Experimentally, SrCO3 (Pnma) has a volume of 12.84 Å³/atom (diffraction). HSE predicts that calcite-type SrCO3 (space group R-3c) has a volume per atom of 14.5 A^3/atom. r2SCANh gives K15N16O16BrF32 (space group P1, #1) a volume per atom of 16.0 A^3/atom. r2SCAN+rVV10 predicts that As6S5 (space group P1, #1) (non-spin-polarized) has a volume per atom of 26.1 A^3/atom. Experimentally, Fe2O3 (R-3c) has a volume of 10.06 Å³/atom (diffraction). r2SCAN+U+rVV10 gives Fe2O3 (space group C2/m, #12) a volume per atom of 11.0 A^3/atom. When RuSrO3 (Pnma) is measured, the volume is 12.08 Å³/atom (diffraction). r²SCAN gives RuSrO3 (space group C2/m, #12) a volume per atom of 12.9 A^3/atom. r²SCAN predicts that PdY2 (space group I4/mmm, #139) has a volume per atom of 25.3 A^3/atom. r²SCAN gives PtRhAs (space group P-62m, #189) a volume per atom of 15.0 A^3/atom. As measured, ZrAs (P63/mmc) has a volume of 20.16 Å³/atom (diffraction). r²SCAN gives TiP-type ZrAs (space group P63/mmc) a volume per atom of 20.5 A^3/atom. r²SCAN gives Ga10NiTi4Ge (space group I4/mmm, #139) a volume per atom of 14.9 A^3/atom. Experimentally, FeTiSi (Ima2) has a volume of 13.23 Å³/atom (diffraction). r²SCAN predicts that FeTiSi (space group Pnma, #62) has a volume per atom of 13.4 A^3/atom. r2SCAN+rVV10 gives Bi2Ca7S10 (space group C2/m, #12) (non-spin-polarized) a volume per atom of 24.2 A^3/atom. r²SCAN gives KB6 (space group Pm-3m) a volume per atom of 10.7 A^3/atom.